First-principles data

TiNiLa2O6 [P4/mmm]
functional: LDA
remark: doubtful
largest atomic spin magnetic moment: 0.411 μB
expt.: TiNiLa2O6 (P21/c): ordered moment = 2.05 μB (for Ni, 1.5 K, neutron powder diffraction)